Simulation summary

With r²SCAN, we obtain for V₆PtGa (Amm2) a volume of 13.7 Å³/atom.
Calculations on BaAg2Zn5 (Immm) with r²SCAN yield a volume of 20.2 Å³/atom.
With r²SCAN, we obtain for Ca₃Au₄Zn₄ (Immm) a volume of 20.4 Å³/atom.
With r²SCAN, we obtain for La₂ScIr₄Sb₃ (P4̄m2) a volume of 21.5 Å³/atom.
Calculations on Nb₂V₂CoNi (Amm2) with r²SCAN yield a volume of 13.9 Å³/atom.
With r²SCAN+rVV10, we obtain for RhBi₃ (Pnma) a volume of 26.9 Å³/atom.
With r²SCAN, we obtain for Li2EuMg2Ge2 (R-3m) a volume of 20.6 Å³/atom.
With r²SCAN, we obtain for Ti2Co3Sn (P-3m1) a volume of 13.7 Å³/atom.
Calculations on HfZrPd2Cu2Al2 (P-4m2) with r²SCAN yield a volume of 15.7 Å³/atom.
Calculations on La4Ge2Te (I-42d) with r²SCAN yield a volume of 30.5 Å³/atom.
Calculations on Ba₃RhN₃ (P6₃/m) with r²SCAN yield a volume of 22.6 Å³/atom.
With r²SCAN+rVV10, we obtain for YAuTe₂ (Ima2) a volume of 27.4 Å³/atom.
Calculations on LiAuGa₂Te₄ (I4̄) with r²SCAN+rVV10 yield a volume of 29.3 Å³/atom.
With r²SCAN, we obtain for La₇Ni₃ (P6₃mc) a volume of 28.4 Å³/atom. In the lab, it shows a volume of 28.83 Å³/atom (diffraction).
Calculations on Rb₂Pt₂RhS₄ (Fmmm) with r²SCAN+rVV10 yield a volume of 24.1 Å³/atom.
Calculations on Na₃Tl₃SnCl₈ (R3̄m) with r²SCAN+rVV10 yield a volume of 28.2 Å³/atom.